First-principles data

O6SnSrTe in P312, #149, at a temperature of 600 K by r2SCAN → lattice contribution to the thermal conductivity along a within one grain of size 100 nm 3.8 W/(m·K), lattice contribution to the thermal conductivity along b within one grain of size 100 nm 3.8 W/(m·K), grain-interior phonon thermal conductivity parallel to c at 100 nm grain size 1.8 W/(m·K)
NiBi2 in C2/m by r²SCAN+rVV10 → Δa/a (%) per 1% ΔV/V 0.46, relative change in lattice constant b (%) for a volume expansion of 1% 0.20, Δc/c0 in percent at a ΔV/V0 of 1% 0.28
Sn2P2S6 in Pc by r2SCAN → conduction band edge slope dE_c/dT at 300 K with fixed lattice parameters -0.47 meV/K, zero-point renormalization of the conduction band minimum at fixed lattice parameters -86 meV, electron–phonon renormalisation of the conduction band minimum at 300 K with fixed lattice parameters -192 meV
AgAlSe2 in P-4m2, #115 by r²SCAN+rVV10 → V/N 24 Å³ per atom; vs measured: AgAlSe2 (I-42d): volume 23.83 Å³/atom (diffraction)
PtSeSn in P2_13, #198 by HSE06 → high-frequency dielectric constant ε∞ 20.1, real part of the refractive index 4.48, Δn 0.000, below-bandgap Fresnel reflectance 0.403, electronic polarisability 13.0 Å³ per formula unit
CaNSr in C2/m, #12 by r2SCAN → phonon energy at 50% accumulation of the 77 K electrical resistivity 16 meV
Ti2Se9 in P-1 by r²SCAN and r²SCAN+rVV10 → high-frequency dielectric constant ε∞ 8.82, vibrational part of the static dielectric constant 7.00, real part of the refractive index 2.97, Δn 0.849, below-bandgap Fresnel reflectance 0.246, electronic polarisability 48.7 Å³ per formula unit
MoPRh in Pnma, #62 by r2SCAN → plasma frequency along the a axis 2.0 eV, plasma frequency along the b axis 3.0 eV, ħω_p,c 1.9 eV